DFT results

Compound & Space group & System & Theory & Remark & Mean atomic volume [Å³ per atom] & experiment \\
\hline
MnCr$_{2}$TaO$_{8}$ & Cm & - & SevenNet-l3i5 (machine-learned potential) & - & 12.4 & - \\
LuY$_{4}$P$_{5}$ & I4/m & (001) biaxial strain, ε = +3% & DFT-PBEsol & - & 22.8 & - \\
BiGa$_{2}$Sr$_{2}$ & Cmmm & (001) biaxial strain, ε = +1% & r²SCAN+SOC & - & 29.8 & - \\
WSiC$_{2}$ & R3m & +0.8% [1$\bar{1}$00] uniaxial strain & DFT-PBEsol & - & 11.6 & - \\
GaIn$_{6}$As$_{2}$Sb$_{5}$ & R3m & - & DFT-PBEsol & - & 31.9 & - \\
Ca$_{3}$Sr$_{2}$Ba & P4/mmm & - & DFT-r2SCAN & - & 51.1 & - \\
Mo$_{2}$Hf$_{3}$C$_{2}$N$_{3}$ & R3m & under 5 GPa pressure & DFT-PBEsol & - & 10.9 & - \\
LaSrO$_{4}$ & C2/m & ordering with C2/m symmetry, 54% of pairs unlike & DFT-PBEsol & - & 15.7 & - \\
InSbS$_{2}$ & R3m & (0001) biaxial strain, ε = +1.5% & r²SCAN+rVV10 & - & 25.9 & - \\
Ni$_{3}$PtFe$_{3}$Mn & Imm2 & (001) biaxial strain, ε = -0.5% & DFT-PBEsol & - & 11.4 & - \\
CuKCsBrCl$_{6}$ & I$\bar{4}$m2 & - & DFT-HSE06 & doubtful: the cell may not be fully relaxed & 31.0 & - \\
Mo$_{2}$PtSe$_{2}$Te$_{4}$ & P$\bar{6}$m2 & (0001) biaxial strain, ε = -1% & rev-vdW-DF2 & - & 24.7 & - \\
AlInO$_{6}$W & P$\bar{3}$1c, trigonal & (11$\bar{2}$0) biaxial strain, ε = -1.2% & DFT-PBEsol & - & 10.9 & - \\
Al$_{10}$Ni$_{2}$NbTaTi$_{2}$ & I4/mmm & - & HISS & doubtful & 15.2 & - \\
C$_{8}$H$_{6}$BrN$_{3}$O$_{2}$ & P$\bar{1}$ & - & r²SCAN+D3(BJ) & - & 10.7 & volume 11.27 Å³/atom (298 K, diffraction) \\
Al$_{2}$CuPtTi$_{2}$ & P$\bar{6}$m2 & -2.4% [1$\bar{1}$00] uniaxial strain & DFT-r2SCAN & - & 14.8 & - \\